With BLYP, we obtain for CoIrAl2 (P4/mmm) a calculated band gap of 0.00 eV.
With GFN1-xTB (tight binding), we obtain for a sheet of ZrS2 (-0.75% uniaxial strain along a shortest lattice vector) a calculated band gap of 1.08 eV.
Calculations on Co<sub>6</sub>Ge<sub>3</sub>Si<sub>3</sub>Zr (No. 187) (uniaxial strain ε = +0.8% along [1-100]) with LDA yield a volume of 12.0 Å³ per atom.
Calculations on PtTl<sub>2</sub> (No. 140) with PET-OMat-S (machine-learned potential) yield a volume of 23.5 Å³ per atom. When it is measured, the volume is 21.58 Å³/atom (diffraction).
Calculations on Cl<sub>6</sub>NiTi (No. 146) (-3% (0001) biaxial strain) with rev-vdW-DF2 yield a net moment of 0.25 μB per atom.
With PBEsol, we obtain for wurtzite MgTe (+2.4% (0001) biaxial strain) an energy relative to the unstrained cell of 6.749 meV/atom and a mean in-plane stress, positive in tension of 1.333 GPa.
With PBE, we obtain for Cl<sub>6</sub>CsRbTi (No. 216) (at the lattice parameters of CsRbZrCl<sub>6</sub>) a lowest optical phonon at the zone centre (negative if imaginary) of 16.87 cm⁻¹, a mean electronic relative permittivity of 2.869, a long-wavelength refractive index (mean over directions) of 1.694 and a birefringence (extraordinary less ordinary index) of 0.000.
With PET-OMAD-S (machine-learned potential), we obtain for ordered SrHf<sub>0.5</sub>Zr<sub>0.5</sub>O<sub>3</sub> (No. 127) (-1.2% (001) biaxial strain) an energy relative to the unstrained cell of 3.623 meV/atom and a mean in-plane stress, positive in tension of -3.636 GPa.
Calculations on WO3 (Pm-3m) (+2.4% uniaxial strain along [111]) with MACE-MPA-0 (machine-learned potential) yield a volume of 14.5 Å³ per atom. In the lab, unstrained WO3 (P21/c) shows a volume of 13.24 Å³/atom (diffraction).
With rev-vdW-DF2, we obtain for ordered Sn<sub>0.5</sub>Ge<sub>0.5</sub>O (No. 129) a lattice constant a of 3.730 Å, a lattice constant c of 9.278 Å, a density of 5.746 g/cm³ and a mean distance to the nearest neighbour of 2.143 Å.
Calculations on IrMo (No. 221) with PBE yield a density of states within about 0.2 eV of the Fermi level of 1.985 states/eV per atom, a mean Fermi velocity of 3.912 10⁵ m/s and an energy relative to the P-3m1 structure of 206.3 meV/atom.
With PBEsol, we obtain for LaScHf2O7 (C2) (+1.6% uniaxial strain along [010]) a hole mass (harmonic mean over directions) of 1.496 m_e, an energy relative to the unstrained cell of 0.099 meV/atom and a uniaxial stress, positive in tension of 0.360 GPa.
Calculations on MoReSn2S8 (Pmm2) with rev-vdW-DF2 yield an energy of formation of -0.39 eV per atom.
With PBE, we obtain for Ge<sub>3</sub>PbSi<sub>2</sub> (No. 156) (+1.5% (0001) biaxial strain) a lattice constant a of 4.188 Å, a lattice constant c of 10.25 Å, a density of 5.131 g/cm³, a mean distance to the nearest neighbour of 2.488 Å, a shortest distance from Si to its first shell of neighbours of 2.417 Å and a longest distance from Si to its first shell of neighbours of 2.530 Å.
Calculations on ordered Hf<sub>0.25</sub>Zr<sub>0.5</sub>Ti<sub>0.25</sub>S<sub>2</sub> (No. 121) with HSE06 yield a calculated smallest direct gap of 1.608 eV.
With WC, we obtain for LaO<sub>6</sub>Ti<sub>2</sub>Y (No. 156) (at the lattice parameters of LaYSc<sub>2</sub>O<sub>6</sub>) a net moment of 0.20 μB per atom.
Calculations on BBr<sub>3</sub>Ca<sub>3</sub>N<sub>2</sub> (No. 155) (+1% (0001) biaxial strain) with PBEsol yield a mean electron mass of 0.38 electron masses.
Calculations on Br<sub>6</sub>Cs<sub>2</sub>CuIn (No. 225) with MACE-MPA-0 (machine-learned potential) yield a volume of 32.9 Å³ per atom.
With PBE+U, we obtain for Ba2Cr2SiO7 (P21) a volume of 16.3 Å³ per atom.
Calculations on AsIn<sub>2</sub>N (No. 115) with PBE yield a density of states within about 0.2 eV of the Fermi level of 0.146 states/eV per atom.
Calculations on Zn5S3SeTe (R3m) with LDA yield a bulk modulus of 74 GPa.
Calculations on AlF<sub>9</sub>MnSr<sub>2</sub> (No. 4) with PBE+U yield a lattice constant a of 5.927 Å, a lattice constant b of 7.473 Å, a lattice constant c of 8.491 Å and a β of the conventional cell of 94.40 °.
With r2SCAN+rVV10, we obtain for ordered W<sub>0.25</sub>Mo<sub>0.75</sub>S<sub>2</sub> (No. 187) a bulk modulus of 58 GPa.
Calculations on AlGa3P2Sb2 (Cm) with WC (remark: doubtful: it includes the strain energy of another functional's geometry) yield an energy of formation of 0.00 eV per atom.